When Mn2Cd3Ga7 in No. 12 is calculated with PBE, the formation energy per atom is -0.02 eV atom⁻¹. When Ti4V4CN7 in No. 38 is calculated with MACE-MPA-0 (machine-learned potential), the formation energy per atom is -1.34 eV atom⁻¹. When ZrWMo2N4 in No. 164 is calculated with PET-OMat-S (machine-learned potential), the formation energy per atom is -0.62 eV atom⁻¹. We ran PBEsol on Cd2Hg6S7Se in No. 8 and found that its formation energy per atom is -0.28 eV atom⁻¹. We ran r2SCAN+D3(BJ) on InGaPAs in No. 8 and found that its formation energy per atom is -0.37 eV atom⁻¹. When Ti3W2VN6 in No. 38 is calculated with LDA (remark: doubtful: it includes the strain energy of another functional's geometry), the formation energy per atom is -1.49 eV atom⁻¹. We ran PBE on NaCl-type gallium nitride and found that its formation energy per atom is 0.02 eV atom⁻¹. Experiment gives GaN (P63mc) a formation enthalpy of -130 kJ/mol (a quantity whose measured values have been debated). When Ru2NbN2 in No. 160 is calculated with PBE (remark: doubtful: the cell's symmetry or starting geometry may have kept it from a lower structure), the formation energy per atom is 0.19 eV atom⁻¹. We ran PBEsol on Ge4SSe3 in No. 123 and found that its formation energy per atom is -0.24 eV atom⁻¹. We ran SevenNet-l3i5 (machine-learned potential) on MnFe2NiB2 in Cmm2 and found that its formation energy per atom is -0.32 eV atom⁻¹. We ran PET-OMat-S (machine-learned potential) on Mn2Ni4InGa in No. 166 and found that its formation energy per atom is -0.20 eV atom⁻¹. When SnSi2 in No. 141 is calculated with SevenNet-0 (machine-learned potential) (remark: doubtful: it relaxed to a cell whose proportions differ from the given one's by over 8%), the formation energy per atom is 0.30 eV atom⁻¹. When Ru2CuNi in No. 47 is calculated with WC, the formation energy per atom is 0.28 eV atom⁻¹. When MgLaLuGe2 in No. 65 is calculated with SevenNet-l3i5 (machine-learned potential), the formation energy per atom is -0.73 eV atom⁻¹. We ran SevenNet-0 (machine-learned potential) on TiTaMo2 in No. 44 and found that its formation energy per atom is -0.30 eV atom⁻¹. We ran vdW-DF-cx on SnV4Ge5 in No. 44 (remark: doubtful: it includes the strain energy of another functional's geometry) and found that its formation energy per atom is 0.16 eV atom⁻¹.